First-principles data

[LDA] Ba2IrO4 [I4/mmm], +1% biaxial strain in the (110) plane: density of electronic states g(E) within roughly 0.2 eV on either side of the Fermi level = 0.545 states/eV per atom
[PBEsol] BeAu2SnS4 [I-4]: atomic volume = 20 Å³/atom
[LDA] Ni2Si3 [P63/mmc]: formation energy per atom = -0.5 eV atom⁻¹
[AM05] MgScPtCu [F-43m] (remark: doubtful: it includes the strain energy of another functional's geometry): formation energy per atom = -0.6 eV atom⁻¹
[rMS-RPBEl] Ga8P7As [P3m1]: calculated band gap Eg = 1.3 eV
[HSE06] HfTiZnIn [P4mm], ε_biax = -1.2% in the (001) plane: density of electronic states g(E) within roughly 0.2 eV on either side of the Fermi level = 0.825 states/eV per atom, mean magnitude of the group velocity on the Fermi surface = 3.129 10⁵ m/s, E_strained − E_unstrained = 1.823 meV/atom, mean biaxial stress (tension positive) = -0.793 GPa
[PBEsol] In2Ga2P3Sb [Cmm2]: formation energy per atom = -0.2 eV atom⁻¹
[r2SCAN] Ca2SiSe4 [Ama2]: electron effective mass m* = 0.52 m_e
[PET-OMat-S (machine-learned potential)] BeMg3STe3 [R3m]: elastic stiffness coefficient c44 = 15.41 GPa, ν (Hill average) = 0.324, longitudinal acoustic velocity (polycrystalline average) = 4.230 km s⁻¹, polycrystalline transverse sound velocity = 2.159 km s⁻¹, Debye temperature from elastic constants = 236.3 K
[PBEsol] RuRh2Zn [P4/mmm]: K0 = 245 GPa
[r2SCAN] Hf2MoIn [P4/mmm], at a pressure of 4 GPa: lowest zone-centre optic mode frequency (negative when imaginary) = 96.15 1/cm
[r2SCAN] hexagonal dinickel silicide: atomic volume = 11 Å³/atom [experimental value: volume = 10.22 Å³/atom (diffraction)]
[HSE06] Au2InGaTe4 [I-42m]: atomic volume = 32 Å³/atom
[r2SCAN] Ba2OsH6 [Fm-3m]: lattice constant a = 8.057 Å, mass density = 5.981 g/cm^3, mean distance to the closest neighbouring atom = 1.983 Å, mean separation ⟨d⟩ between barium and its 12 closest neighbors = 2.862 Å
[MACE-MPA-0 (machine-learned potential)] Ta4Nb3 [P6/mmm], ε_biax = -2.4% in the (0001) plane: lowest zone-centre optic mode frequency (negative when imaginary) = 80.27 1/cm
[BLYP] LaPtCu2 [R3m]: density of electronic states g(E) within roughly 0.2 eV on either side of the Fermi level = 0.414 states/eV per atom, mean magnitude of the group velocity on the Fermi surface = 4.799 10⁵ m/s